formula; space group; case; functional; remark; result; expt.
SrSnS2; R-3m; -; PET-OMAD-S (machine-learned potential); without LO-TO splitting; highest-frequency Γ mode without LO–TO splitting 238 1/cm; -
C10F8; P21/c; -; vdW-DF3-opt2; -; enthalpy of formation -0.76 eV per atom; -
Na2HgSnCl6; R3; -; DFT-PBEsol; -; volume 26.2 Å³/atom; -
strontium platinum boride (SrPt3B); P4mm; on the lattice of CaPt3B; WC; -; density of states within about 0.2 eV of the Fermi energy 0.342 states/eV per atom; -
carbon ditelluride; Pbcn; +0.8% biaxial strain in the (001) plane; GW (G0W0@r²SCAN); -; calculated electronic band gap 2.45 eV; -
AgGaOS; P1; P1 order with 60% unlike pairs; GW (G0W0@r²SCAN); doubtful: a label or description may not fit the structure that was computed; calculated electronic band gap 1.84 eV; -
intermetallic Ca2Ir2Al; Immm; -; MACE-MPA-0 (machine-learned potential); without LO-TO splitting; highest-frequency Γ mode without LO–TO splitting 319 1/cm; -
tantalum niobium carbide (TaNbC2); P3m1; on the lattice of TaNbN2; DFT-r2SCAN; -; "average nearest-neighbour interatomic distance 2.044 angstrom; ⟨d⟩ from the C site to its 4 NNs 2.058 angstrom"; -
B4NPAs2; P-4m2; -; SCAN; -; volume 11.1 Å³/atom; -
intermetallic CePt2Zn3; P6/mmm; -3% biaxial strain in the (0001) plane; PBEsol+SOC; -; "density of states within about 0.2 eV of the Fermi energy 1.164 states/eV per atom; maximum local spin moment 0.029 Bohr magnetons"; -
intermetallic Fe2Co3PtNi2; Pmm2; -; EAM (force field); -; volume 11.4 Å³/atom; -
C6H10Te6; C2; at 6 GPa; optB86b-vdW; -; density of states within about 0.4 eV of the Fermi energy 0.168 states/eV per atom; -
α-PbO2-type tin dioxide; -; -4.5% biaxial strain in the (100) plane, other dimensions held; SCAN; -; calculated electronic band gap 2.91 eV; SnO2 (Pbcn): band gap 3.74 eV (film, optical transmission)
titanium hafnium tantalum silicide (TiHf2TaSi4); Pmmm; -1.5% uniaxial strain along [100]; DFT-PBEsol; -; "density of states within about 0.2 eV of the Fermi energy 0.509 states/eV per atom; E(ε) − E(0) 1.870 meV per atom; axial stress under uniaxial loading (tensile positive) -2.444 GPa"; -
FeIr3; P63/mmc; -; HISS; "not the ground state; doubtful"; volume 13.7 Å³/atom; -
Ge14PbSi; P3m1; at 3 GPa; DFT (LDA); -; calculated electronic band gap 0.00 eV; -
intermetallic MnGa4; Im-3m; +4.5% shear strain between [110] and [001]; HISS; not the ground state; net spin moment 0.48 μB/atom; -
C16Co3CrNO14; P21/m; at 2 GPa; r²SCAN+rVV10; doubtful; directionally averaged hole effective mass (harmonic mean) 7.017 mₑ; -
HfV2Sn3; Cmcm; -; DFT-PBE; -; maximum local spin moment 0.000 Bohr magnetons; -
FNSi2Zn6; Fm-3m; -; PET-MAD-S 1.6 (machine-learned potential); without LO-TO splitting; highest-frequency Γ mode without LO–TO splitting 388 1/cm; -
MnCo3Al2; P4/mmm; -; SevenNet-l3i5 (machine-learned potential); -; "G_VRH 70.22 GPa; Young's modulus (Voigt–Reuss–Hill average) 190.4 GPa; elastic constant C11 273.4 GPa; elastic constant C12 224.4 GPa; elastic constant C13 174.0 GPa; elastic constant C33 294.1 GPa"; -
Ni3Au2CuSn2; Pm; -; DFT-r2SCAN; -; "distance from copper to the closest atom in its first coordination shell 2.594 angstrom; longest Cu–neighbour distance in the first coordination sphere 2.987 angstrom"; -
SSc6SnTe4; C2/m; -; PET-MAD-S 1.6 (machine-learned potential); -; volume 24.2 Å³/atom; -
ZrNi3Ge2Si2; Pm; +1.8% shear strain between [010] and [100]; MS0; -; density of states within about 0.2 eV of the Fermi energy 0.372 states/eV per atom; -